Simulation summary

formula, space group, case, method, remark, result, experiment
chalcopyrite GaCuTe2, -, +1.5% [001] uniaxial strain, r²SCAN, without LO-TO splitting, highest Γ-point phonon frequency 205 cm^-1, -
In3PtIr2Mg3, "P-62m, No. 189", -, MS-PBEl, -, mean atomic volume 18 Å3/atom, -
PbAlLa2, "Amm2, No. 38", -, MACE-MPA-0 (machine-learned potential), without LO-TO splitting, highest Γ-point phonon frequency 201 cm^-1, -
CsCl-type CoSi, "Pm-3m, No. 221", (001) in-plane biaxial strain of -0.75%, r2SCAN+SOC, -, net magnetization 0.4 μB/atom, -
L21 InPd2Mn, -, -, HSE06, -, computed E_gap 0.0 eV, -
Li3Cr2MoO6, C2/m, -, r²SCAN, doubtful, ΔEf -2.3 eV atom⁻¹, -
Ba4N2HI, "R-3m, No. 166", -, PET-MAD-S 1.6 (machine-learned potential), -, G_VRH 21.25 GPa; Hill-averaged Young's modulus 53.48 GPa; single-crystal elastic constant C11 65.91 GPa; single-crystal elastic constant C12 25.07 GPa; single-crystal elastic constant C13 20.63 GPa; single-crystal elastic constant C33 67.38 GPa, -
ScYO3, "Imma, No. 74", -, SCAN+rVV10, -, mean atomic volume 12 Å3/atom, -
Ga2AlAs3, P-3m1, -, PET-MAD-S 1.6 (machine-learned potential), -, G_VRH 35.05 GPa; Hill-averaged Young's modulus 92.32 GPa; single-crystal elastic constant C11 127.8 GPa; single-crystal elastic constant C12 57.36 GPa; single-crystal elastic constant C13 67.00 GPa; single-crystal elastic constant C33 118.5 GPa, -
PbZnSr2S4, "P2/m, No. 10", -, DD-r2SCANH, -, computed E_gap 2.8 eV, -
BaAl2SnO6, P-3m1, -, rVV10, doubtful: the cell is unstable against strain in DFT, single-crystal elastic constant C11 114.8 GPa; single-crystal elastic constant C12 105.9 GPa; single-crystal elastic constant C13 125.5 GPa; single-crystal elastic constant C33 279.0 GPa; single-crystal elastic constant C44 79.65 GPa, -
PbSn2Si, "R3m, No. 160", -, TM, doubtful: the cell isn't fully relaxed, computed E_gap 0.0 eV, -
AlBP2, "P-4m2, No. 115", -, PET-OMAD-S (machine-learned potential), -, mean atomic volume 16 Å3/atom, -
Zn2MgP2, "P-3m1, No. 164", -, HSE06, -, "computed direct gap Eg,dir 2.163 eV; orientationally averaged effective hole mass (harmonic average) 0.297 m0", -
CuZn2CoMg2, "C2/m, No. 12", -, PET-OMat-S (machine-learned potential), without LO-TO splitting, highest Γ-point phonon frequency 303 cm^-1, -
TiS2, C2/m, on the lattice of ZrS2, AM05, -, computed E_gap 0.2 eV, "TiS2 (P-3m1): band gap = 0.3 eV (give or take 0.1, an indirect gap, at an unstated temperature, by angle-resolved photoemission, on a nearly stoichiometric sample)"